Simulation summary

According to HSE06, the (11-20) surface of trigonal SrAu2Ga2Sn (P-3m1) (6.8 Å thin film) has a work function Φ of 3.7 eV. According to PBEsol, Ge(Ga) in rhombohedral LaAuGa2 (R-3m) (substituted fraction x = 1/16) has an average DOS within approximately ±0.4 eV of the Fermi level of 0.459 states/eV per atom. At the WC level, the (110) surface of tetragonal Ti3Ni5 (P4/mmm) (4.3 Å thin film) shows an average DOS within approximately ±0.2 eV of the Fermi level of 0.936 states/eV per atom. According to MACE-MPA-0 (machine-learned potential), monoclinic Sc8ZnCuSe2S4 (C2/m) has a mean atomic volume of 19 Å3/atom. At the HSE06+D3(BJ) level, an ultrathin sheet of hexagonal niobium(IV) telluride (NbTe2) (P63/mmc) (2 monolayers) shows a calculated band-gap energy of 0.0 eV. When bulk NbTe2 (C2/m) is measured, the band gap is 0 eV (a metal, no gap). At the HSE06 level, monoclinic HfZr2Cr2N5 (C2/m) shows an average DOS within approximately ±0.4 eV of the Fermi level of 0.217 states/eV per atom, a spin polarization near the Fermi level of 3.59 % and a largest local magnetic moment (spin contribution) of 2.794 μ_B. According to PBEsol, Nb(W) in χ-WCo3 (substituted fraction x = 1/6) has an average DOS within approximately ±0.4 eV of the Fermi level of 0.843 states/eV per atom, a spin polarization near the Fermi level of -4.45 %, a net magnetic moment of the simulation cell (spin only) of 4.253 μ_B and a largest local magnetic moment (spin contribution) of 0.307 μ_B. According to r²SCAN+rVV10, orthorhombic Na2NiFeF7 (Imma) (remark: not the ground state) has a largest local magnetic moment (spin contribution) of 4.173 μ_B. As measured, Na2NiFeF7 (Imma) has an ordered moment of 4.93 μB (for Fe, 4.2 K, neutron powder diffraction). At the HSE06 level, Ag(Pt) in tetragonal Cs2PtH4 (P42/mnm) (substituted fraction x = 1/4) (remark: doubtful: it includes the strain energy of another functional's geometry) shows a substitutional energy of 3.5 eV. At the PBEsol level, the (100) surface of tetragonal ordered Mg0.4Zn0.6S (I-4m2) (3.9 Å thin film) shows an E_vac − E_CBM of 3.3 eV. At the PBEsol+DMFT level, monoclinic SrCaNi4F12 (C2/m) shows a maximum long-time d-shell magnetic moment in the paramagnetic phase of 1.932 μ_B and a maximum equal-time d-shell moment of 1.949 μ_B. At the r²SCAN level, orthorhombic NaNpCO5 (Pmn21) (remark: doubtful) shows a calculated largest energy gap near the Fermi level of 1.692 eV.